{"compound": "In2Mo3O12", "space_group": "Pbcn", "method": "an independent-particle absorption spectrum (r2SCAN, shifted to HSE06's gap)", "calculated height of the onset of absorption above the band gap [eV]": 0.08, "birefringence at 589 nm": 0.009, "refractive index at 589 nm": 1.85}
{"compound": "CuHgInTe₃", "space_group": "Cc, monoclinic", "method": "an independent-particle absorption spectrum (r2SCAN, shifted to HSE06's gap)", "calculated height of the onset of absorption above the band gap [eV]": 0.09, "birefringence at 589 nm": 0.168, "refractive index at 589 nm": 3.77}
{"compound": "delafossite CuFeO₂", "space_group": "R-3m, rhombohedral", "system": "gap: HSE06, wavelength: 589, thickness: 100", "method": "an independent-particle absorption spectrum (r2SCAN+U, shifted to HSE06's gap)", "calculated height of the onset of absorption above the band gap [eV]": 0.19, "refractive index at 589 nm": 3.09, "birefringence at 589 nm": 0.402}
{"compound": "stannite-type Cu₂ZnGeS₄", "system": "gap: HSE06, wavelength: 589, thickness: 500", "method": "an independent-particle absorption spectrum (r2SCAN, shifted to HSE06's gap)", "calculated height of the onset of absorption above the band gap [eV]": 0.04, "refractive index at 589 nm": 2.93, "birefringence at 589 nm": 0.345, "observed": "Cu2ZnGeS4 (phase not stated): refractive index 2.65 (at 886 nm, at photon energy 1.4 eV)"}
{"compound": "PtCrSbO6", "space_group": "P21", "system": "gap: own, wavelength: 589, thickness: 50", "method": "r2SCAN+U", "calculated height of the onset of absorption above the band gap [eV]": 0.12, "calculated Kane energy of the transition across the least direct gap [eV]": 0.01, "refractive index at 589 nm": 2.71, "birefringence at 589 nm": 0.083}
{"compound": "AgCuAl₂Te₄", "space_group": "I-4, tetragonal", "method": "an independent-particle absorption spectrum (r2SCAN, shifted to HSE06's gap)", "calculated height of the onset of absorption above the band gap [eV]": 0.13, "birefringence at 589 nm": 0.033, "refractive index at 589 nm": 3.11}
{"compound": "palmierite-type Sr₃(PO₄)₂", "system": "gap: HSE06, wavelength: 589, thickness: 500", "method": "an independent-particle absorption spectrum (r2SCAN, shifted to HSE06's gap)", "calculated height of the onset of absorption above the band gap [eV]": 0.41, "refractive index at 589 nm": 1.72, "birefringence at 589 nm": 0.005}
{"compound": "AgAlO2", "space_group": "Pna21", "system": "gap: HSE06, wavelength: 589, thickness: 500", "method": "an independent-particle absorption spectrum (r2SCAN, shifted to HSE06's gap)", "calculated height of the onset of absorption above the band gap [eV]": 0.47, "refractive index at 589 nm": 1.94, "birefringence at 589 nm": 0.012}
{"compound": "KYGe2O6", "space_group": "C2/c", "method": "an independent-particle absorption spectrum (r2SCAN, shifted to HSE06's gap)", "calculated height of the onset of absorption above the band gap [eV]": 0.32, "birefringence at 589 nm": 0.037, "refractive index at 589 nm": 1.74}
{"compound": "CuInTeS", "space_group": "I2₁2₁2₁, orthorhombic", "method": "an independent-particle absorption spectrum (r2SCAN, shifted to HSE06's gap)", "calculated height of the onset of absorption above the band gap [eV]": 0.03, "birefringence at 589 nm": 0.158, "refractive index at 589 nm": 3.29}
{"compound": "MnZrO3", "space_group": "R-3", "method": "an independent-particle absorption spectrum (r2SCAN, shifted to HSE06's gap)", "calculated height of the onset of absorption above the band gap [eV]": 0.08, "birefringence at 589 nm": 0.086, "refractive index at 589 nm": 2.09}
{"compound": "chalcopyrite MgSiP₂", "method": "an independent-particle absorption spectrum (r2SCAN+rVV10, shifted to HSE06's gap)", "calculated height of the onset of absorption above the band gap [eV]": 0.89, "birefringence at 589 nm": 0.044, "refractive index at 589 nm": 3.01}
{"compound": "SrCaYBiO₆", "space_group": "P2₁, monoclinic", "method": "an independent-particle absorption spectrum (r2SCAN, shifted to HSE06's gap)", "calculated height of the onset of absorption above the band gap [eV]": 0.32, "birefringence at 589 nm": 0.015, "refractive index at 589 nm": 2.03}
{"compound": "InAsSe", "space_group": "Pnma, orthorhombic", "method": "an independent-particle absorption spectrum (r2SCAN, shifted to HSE06's gap)", "calculated height of the onset of absorption above the band gap [eV]": 0.06}
{"compound": "NiAsO₃", "space_group": "P1, triclinic", "method": "r2SCAN+U", "calculated height of the onset of absorption above the band gap [eV]": 0.17, "birefringence at 589 nm": 0.084, "refractive index at 589 nm": 2.12}
{"compound": "Ba₂MgH₆", "space_group": "P-3m1, trigonal", "method": "an independent-particle absorption spectrum (r2SCAN, shifted to HSE06's gap)", "calculated height of the onset of absorption above the band gap [eV]": 0.16, "birefringence at 589 nm": 0.037, "refractive index at 589 nm": 2.13}
{"compound": "Mg₂GeO₄", "space_group": "Cmc2₁, orthorhombic", "system": "gap: HSE06, wavelength: 420, thickness: 500", "method": "an independent-particle absorption spectrum (r2SCAN, shifted to HSE06's gap)", "calculated height of the onset of absorption above the band gap [eV]": 0.19, "refractive index at 420 nm": 1.82, "birefringence at 420 nm": 0.023, "observed": "Mg2GeO4 (Fd-3m): refractive index 1.769 (powder, at 589 nm, grain immersion in white light)"}
{"compound": "Ba2Sc2O5", "space_group": "Pbam", "method": "an independent-particle absorption spectrum (r2SCAN, shifted to HSE06's gap)", "calculated height of the onset of absorption above the band gap [eV]": 0.60, "birefringence at 589 nm": 0.021, "refractive index at 589 nm": 2.01}
{"compound": "monoclinic HfO₂", "system": "gap: HSE06, wavelength: 589, thickness: 500", "method": "an independent-particle absorption spectrum (r2SCAN, shifted to HSE06's gap)", "calculated height of the onset of absorption above the band gap [eV]": 0.09, "refractive index at 589 nm": 2.10, "birefringence at 589 nm": 0.075, "observed": "HfO2 (monoclinic, P21/c): refractive index 1.88 (film, at 630 nm, sputtered 120 min, 410 nm thick, spectrophotometry)"}
{"compound": "InAlSb2", "space_group": "P-4m2", "method": "an independent-particle absorption spectrum (r2SCAN+rVV10, shifted to HSE06's gap)", "calculated height of the onset of absorption above the band gap [eV]": 0.10, "birefringence at 589 nm": 0.048, "refractive index at 589 nm": 4.37}
{"compound": "Cu₂MgSiTe₄", "space_group": "I-42m, tetragonal", "method": "an independent-particle absorption spectrum (r2SCAN+rVV10, shifted to HSE06's gap)", "calculated height of the onset of absorption above the band gap [eV]": 0.13, "birefringence at 589 nm": 0.270, "refractive index at 589 nm": 3.61}
{"compound": "AlTa₂O₆", "space_group": "P4₂/mnm, tetragonal", "system": "gap: HSE06, wavelength: 589, thickness: 500", "method": "an independent-particle absorption spectrum (r2SCAN, shifted to HSE06's gap)", "calculated height of the onset of absorption above the band gap [eV]": 0.07, "refractive index at 589 nm": 1.88, "birefringence at 589 nm": 0.138}
{"compound": "K₂PbO₃", "space_group": "Cmc2₁, orthorhombic", "system": "gap: own, wavelength: 589, thickness: 500", "method": "r²SCAN", "calculated height of the onset of absorption above the band gap [eV]": 0.08, "calculated Kane energy of the transition across the least direct gap [eV]": 0.52, "refractive index at 589 nm": 1.98, "birefringence at 589 nm": 0.117}
{"compound": "In3GaSb4", "space_group": "I-42m", "method": "an independent-particle absorption spectrum (r2SCAN, shifted to HSE06's gap)", "calculated height of the onset of absorption above the band gap [eV]": 0.09, "birefringence at 589 nm": 0.015, "refractive index at 589 nm": 4.90}
{"compound": "Li₂W₂O₇", "space_group": "P-1, triclinic", "system": "gap: HSE06, wavelength: 589, thickness: 500", "method": "an independent-particle absorption spectrum (r2SCAN, shifted to HSE06's gap)", "calculated height of the onset of absorption above the band gap [eV]": 0.10, "refractive index at 589 nm": 2.03, "birefringence at 589 nm": 0.115}
{"compound": "K2NiF4-type Ba₂SnO₄", "system": "gap: HSE06, wavelength: 470, thickness: 500", "method": "an independent-particle absorption spectrum (r2SCAN, shifted to HSE06's gap)", "calculated height of the onset of absorption above the band gap [eV]": 0.40, "refractive index at 470 nm": 2.00, "birefringence at 470 nm": 0.042}
{"compound": "Sr₃TiO₅", "space_group": "I4/mcm, tetragonal", "system": "gap: own, wavelength: 589, thickness: 500", "method": "r²SCAN", "calculated height of the onset of absorption above the band gap [eV]": 0.34, "calculated Kane energy of the transition across the least direct gap [eV]": 0.00, "refractive index at 589 nm": 2.027, "birefringence at 589 nm": 0.052}
{"compound": "BaAl₂O(BO₃)₂", "space_group": "R32, rhombohedral", "system": "gap: HSE06, wavelength: 420, thickness: 500", "method": "an independent-particle absorption spectrum (r2SCAN, shifted to HSE06's gap)", "calculated height of the onset of absorption above the band gap [eV]": 0.41, "refractive index at 420 nm": 1.56, "birefringence at 420 nm": 0.043}
{"compound": "KNaNbOF₅", "space_group": "P4/nmm, tetragonal", "method": "an independent-particle absorption spectrum (r2SCAN, shifted to HSE06's gap)", "calculated height of the onset of absorption above the band gap [eV]": 0.12, "birefringence at 589 nm": 0.137, "refractive index at 589 nm": 1.50}
{"compound": "CdGeO₃", "space_group": "C2/c, monoclinic", "method": "an independent-particle absorption spectrum (r2SCAN, shifted to HSE06's gap)", "calculated height of the onset of absorption above the band gap [eV]": 0.50, "birefringence at 589 nm": 0.040, "refractive index at 589 nm": 1.89}
{"compound": "Sc₂HfO₅", "space_group": "Cmcm, orthorhombic", "system": "gap: G0W0, wavelength: 355, thickness: 500", "method": "an independent-particle absorption spectrum (r2SCAN, shifted to G0W0's gap)", "calculated height of the onset of absorption above the band gap [eV]": 0.07, "refractive index at 355 nm": 1.93, "birefringence at 355 nm": 0.035}
{"compound": "monoclinic Bi₂O₃", "method": "an independent-particle absorption spectrum (r2SCAN, shifted to HSE06's gap)", "calculated height of the onset of absorption above the band gap [eV]": 0.15, "birefringence at 589 nm": 0.119, "refractive index at 589 nm": 2.44, "observed": "refractive index 2.42 (α (bismite), at 589 nm)"}